Calculated properties

According to PBE0, tetragonal BaO₂ (I4/mmm) has a theoretical E_g of 4.53 eV.
At the r²SCAN level, ZrHf2TaSi8 (C222) shows a theoretical E_g of 0.00 eV.
At the HSE06@PBE level, GeSi₃ (P2/m) (under biaxial strain of +2.4% in the (001) plane) (remark: doubtful: the step to a band edge, which was taken from another method's bands, may not hold here) shows a theoretical E_g of 0.37 eV.
According to AM05, ZnMgO₂ (Pmn2₁) (under biaxial strain of +1.6% in the (001) plane) has a theoretical E_g of 2.01 eV. In experiments on Mg0.5Zn0.5O (alloy), the band gap is 4.5 eV (film).
At the HSE06@PBE level, B₂AlP₂Sb (P3m1) shows a theoretical E_g of 1.18 eV.
At the HSE level, TiAg₂Cs₂S₄ (P4₂/mcm) shows a theoretical E_g of 2.35 eV. Experimentally, TiAg2Cs2S4 (P42/mcm) has an optical gap of 2.44 eV (at an unstated temperature, from optical measurements).
At the TPSS level, delafossite CuPrO₂ shows a theoretical E_g of 0.00 eV.
According to HSE, SmSbTe (P4/nmm) (applied [110]–[001] shear of +1.5%) has a theoretical E_g of 0.00 eV.
At the HSE level, NbFeS₂Se₂ (P-6m2) shows a theoretical E_g of 0.00 eV.
According to GW (G₀W₀@PBE), Mg₂PBr (R3m) has a theoretical E_g of 1.48 eV.
At the r²SCANh level, 2H-AgGaO2 (P63/mmc) shows a theoretical E_g of 1.75 eV. When AgGaO2 (β, cristobalite type) is measured, the band gap is 2.18 eV.
At the PBE+D3 level, CuPt-ordered InGaSb₂ (R3m) shows a theoretical E_g of 0.00 eV. Measurements on Ga0.5In0.5Sb (alloy, F-43m) find a band gap of 0.43 eV.